DFT results

Within r²SCAN+rVV10, Sc2W7 (I4/mmm) is found to have a calculated density of 14.62 g cm⁻³, a cohesive energy of 7.39 eV atom⁻¹ and a density of states at the Fermi level of 0.38 per eV per atom.
Within DFT (r2SCAN), CsCuWTe4 (I-4) is found to have an ion-clamped dielectric constant (r²SCAN) of 8.66.
Within r²SCAN+rVV10, the BaAuBi (0001) surface (P63/mmc) is found to have a WF of 1.4 eV.
Within DFT (r2SCAN), KBF4 (Ia-3d) is found to have a bulk modulus K of 17 GPa.
Within DFT (r2SCAN), the LiNiCuZnSb2 (1 0 1) surface (I212121) is found to have a r²SCAN adsorption energy E_ads of molecularly adsorbed H2 of -0.15 eV.
A neutral Ge vacancy in Ti2Ge2N (P63/mmc) was studied in DFT-PBEsol, where its net moment change per monovacancy (ΔM_vac) equals 0.00 μB.
Within r²SCAN+D4, LiH2AsO4 (C2) is found to have a shear modulus of 17 GPa and an E of 43 GPa.
CuPaO4 (I4/mcm) was studied in DFT (r2SCAN), where its calculated energy band gap equals 0.5 eV.
Co6GeSi (P4/mmm) was studied in DFT (r2SCAN), where its shear modulus equals 93 GPa and its E equals 244 GPa.
In experiments on CuAlTe2 (I-42d), the band gap is 2.06 eV. Within hybrid DFT (HSE06), chalcopyrite CuAlTe2 is found to have a calculated smallest direct gap of 2.27 eV.
Within r²SCAN+rVV10, NaTaSe2 (P63/mmc) is found to have a bulk modulus K of 75 GPa.
Ba7Sr16Fe16SnN32 (P1) was studied in DFT (r2SCAN), where its highest magnetic moment on any atom equals 1.79 μB and its magnetization equals 0.00 T.
Within the study of adsorption in HSE06 (starting from r²SCAN's structures), the ZrTi3O8 (1 1 0) surface (C2/c) is found to have an energy of adsorption of H2O from the Heyd–Scuseria–Ernzerhof (HSE06) functional of -0.72 eV, an energy of adsorption of NH3 from the Heyd–Scuseria–Ernzerhof (HSE06) functional of -0.97 eV and a ΔEad(H2O) − ΔEad(NH3) from hybrid DFT (HSE06) of 0.25 eV.
HfS (P63/mmc) was studied in DFT (r2SCAN), where its E_form equals -1.4 eV atom⁻¹.
Within DFT (r2SCAN), the Zr2ZnGa5 (2 1 3) surface (I4/mmm) is found to have an E_surf of 1.2 J/m2.
A Se vacancy in GeSiSe4 (P21) was studied in the study of a defect in HSE06 (in r²SCAN+rVV10's lattice), where its EC − ED (HSE06) equals 2.08 eV and its depth of the deepest anion vacancy level from the nearest band edge (HSE06) equals 0.49 eV.